## RbKPtF6 (P312)
SevenNet-0 (machine-learned potential) results
volume: 21.3 Å³/atom

## Sc<sub>6</sub>O (P-31m), under 1.5 GPa pressure
DFT-r2SCAN results
volume: 20.6 Å³/atom

## TiWCoCu (Pmmm)
DFT-r2SCAN results
volume: 13.2 Å³/atom

## CoNiB<sub>2</sub> (Amm2)
HSE12s results
lowest optical phonon at the zone centre (negative if imaginary): 250.9 cm⁻¹

## MgCdTe2 (P-4m2)
TPSS results
remark: doubtful: it includes the strain energy of another functional's geometry
energy of mixing from CdTe and MgTe in the F-43m structure: 2.234 meV/atom

## hexagonal SnCuY3Se7 (#173), in the unit cell of La3CuSnSe7
DFT-r2SCAN results
theoretical band gap: 1.62 eV

## AlSBr (P3m1)
r²SCAN+D3(BJ) results
volume: 21.8 Å³/atom

## CuPt-ordered InAlP<sub>2</sub>, under 1 GPa pressure
DFT-r2SCAN results
theoretical smallest direct gap: 2.183 eV
experiment: Al0.5In0.5P (alloy, F-43m): smallest direct gap 2.61 eV (film, 6e+17 carriers per cm³, p-type cladding layer in laser structure, photoreflectance)

## GaAl<sub>2</sub>P<sub>2</sub>As (I-4m2)
DFT-PBEsol results
transverse speed of sound in a polycrystal: 3.651 km/s
elastic Debye temperature: 437.3 K

## OsOCl<sub>2</sub> (Immm)
r²SCAN+rVV10 results
density of states within about 0.2 eV of the Fermi level: 0.216 states/eV per atom
mean Fermi velocity: 8.265 10⁵ m/s

## Sb<sub>3</sub>Se<sub>2</sub> (R-3m), under biaxial strain of -3.6% in the (0001) plane
DFT (LDA) results
remark: doubtful
energy relative to the unstrained cell: 14.44 meV/atom

## TiVSi (P4/nmm), -2% uniaxial strain along [100]
MACE-MPA-0 (machine-learned potential) results
remark: without LO-TO splitting
highest zone-center phonon frequency: 374 cm-1

## Mg<sub>3</sub>BN<sub>3</sub> (P4/mmm), +1.2% [001] uniaxial strain
PET-OMat-S (machine-learned potential) results
mean lattice thermal conductivity at 300 K: 12.98 W/(m K)
lattice thermal conductivity across the c axis at 300 K: 15.18 W/(m K)
lattice thermal conductivity along the c axis at 300 K: 8.586 W/(m K)
mean lattice thermal conductivity at 300 K with a single isotope of each element: 13.34 W/(m K)

## BaSnO<sub>3</sub> (R-3c)
DD-r²SCANH results
theoretical band gap: 3.72 eV
experiment: BaSnO3 (perovskite, Pm-3m): band gap 3.1 eV

## Ag
AM05 results
volume: 16.6 Å³/atom
experiment: volume 17.05 Å³/atom (293 K, diffraction)

## chalcopyrite AgAlTe<sub>2</sub>, under biaxial strain of -0.8% in the (110) plane
DFT-r2SCAN results
volume: 30.5 Å³/atom
experiment: unstrained AgAlTe2 (I-42d): volume 29.31 Å³/atom (diffraction)